We ran PET-OMat-S (machine-learned potential) on Cd3 S1 Se6 Zn4 (Cm) and found that its formation energy is -0.67 eV per atom.
We ran LDA on a Se substitutional on P in As3 Ga3 In1 P1 (P3m1) (site fraction 1/4) and found that its calculated gap between filled and empty levels is 0.000 eV.
We ran r2SCAN+rVV10 on a Bi substitutional on Sn (next to 6 S) in Nb1 S3 Se1 Sn1 (P3m1) (site fraction 1/6) and found that its density of states within about 0.4 eV of the Fermi level is 0.410 states/eV per atom.
We ran PBEsol on a Ge substitutional on As in luzonite Cu3AsS4 (site fraction 1/4) and found that its substitution energy is -1.17 eV.
We ran r2SCAN on a Te substitutional on Ni (site 2 of 2) in trilayer nickelate La438 (site fraction 1/6) and found that its density of states within about 0.4 eV of the Fermi level is 0.123 states/eV per atom, its spin polarisation near the Fermi level is -9.83 %, its net spin moment of the cell is 4.021 μB and its largest spin moment on one atom is 0.870 μB.
When a (100) slab of Ta8 W1 (I4/mmm) (14.7 Å thick film) is calculated with r2SCAN, the surface energy is 2.68 J/m².
When a Ru substitutional on Zn in chalcopyrite zinc silicon phosphide (Ru doping level: 25%) is calculated with r2SCAN, the calculated widest gap near the Fermi level is 0.261 eV and the calculated gap between filled and empty levels is 0.000 eV. In experiments on ZnSiP2 (chalcopyrite, I-42d), the band gap is 2.1 eV (earlier experiments on single crystals).
When a (100) slab of S2 Sn1 Sr1 (Pmn21) (10.4 Å thick film) is calculated with HISS, the ionization potential is 4.22 eV.
When a Mg substitutional on Sc in Cl5 Cs2 Sc1 (P4/mmm) (site fraction 1/4) is calculated with MACE-MPA-0 (machine-learned potential), the substitution energy is 2.11 eV.
When a neutral S antisite on the Sn site (site 2 of 2) in S10 Sn3 Ti2 (P-3m1) (45 atoms/cell) is calculated with rVV10, the calculated widest gap near the Fermi level is 0.310 eV and the calculated gap between filled and empty levels is 0.310 eV.
When a (110) slab of Co1 Ru3 V4 (P4/mmm) (8.4 Å thick film) is calculated with PBEsol, the density of states within about 0.2 eV of the Fermi level is 0.985 states/eV per atom, the spin polarisation near the Fermi level is -2.56 % and the largest spin moment on one atom is 0.264 μB.
We ran LDA on Ba2InO4 (I4/mmm) and found that its lowest optical phonon at the zone centre (negative if imaginary) is 86.25 cm⁻¹.
When Ca2 O3 Zn1 (Immm) is calculated with rigid-ion Morse (force field), the shear modulus (Hill average) is 65.41 GPa, the Young's modulus (Hill average) is 167.7 GPa, the Poisson's ratio (Hill average) is 0.282, the longitudinal speed of sound in a polycrystal is 7.000 km/s, the transverse speed of sound in a polycrystal is 3.857 km/s and the elastic Debye temperature is 556.2 K.
When Al1 Cu1 Lu1 (P31m) is calculated with r2SCAN+SOC, the density of states within about 0.4 eV of the Fermi level is 0.460 states/eV per atom.
When a Li substitutional on Al in wurtzite aluminum nitride (P63mc) (site fraction 1/36) is calculated with N12, the net spin moment of the cell is 2 μB and the largest spin moment on one atom is 0.396 μB.
When the (100) surface of Rb2NiCl5 (I4mm) (14.1 Å film) is calculated with HISS, the electron affinity is 6.04 eV.
We ran HSE06 on a (010) slab of Co1 P1 Te1 (P21/c) (5.8 Å thick film) and found that its calculated smallest direct gap is 0.973 eV.
We ran r2SCAN on Ca2 Ga3 Ir4 Zn1 (P-4m2) and found that its formation energy is -0.58 eV per atom.
When a neutral missing Te atom (4-fold site) in Sc3 Te4 (Cmmm) (28 atoms/cell) is calculated with r2SCAN, the density of states within about 0.4 eV of the Fermi level is 0.538 states/eV per atom.
We ran HSE06 on a (10-10) slab of Co1 Zn1 Zr1 (P-62m) (5.9 Å thick film) and found that its calculated band gap is 0.00 eV.
We ran r2SCAN on substitutional Pt (7-fold site) in α-boron (site fraction 1/48) and found that its calculated widest gap near the Fermi level is 0.669 eV and its calculated gap between filled and empty levels is 0.000 eV. In experiments on undoped B (phase not stated), the band gap is 1.5 eV (approximate).
We ran r2SCAN+rVV10 on a (001) slab of Ga1 P1 Sr1 (Pnma) (8.7 Å thick film) and found that its surface energy is 0.83 J/m².
When a S substitutional on O (site 1 of 3) in Ge1 La1 O5 Sc1 (C2/c) (S doping level: 3.33%) is calculated with PBEsol, the calculated widest gap near the Fermi level is 2.493 eV and the calculated gap between filled and empty levels is 2.493 eV.
When a P substitutional on As (site 2 of 3) in Al1 As3 Ga3 Sb1 (R3m) (site fraction 1/12) is calculated with HSE06, the calculated widest gap near the Fermi level is 0.702 eV and the calculated gap between filled and empty levels is 0.702 eV.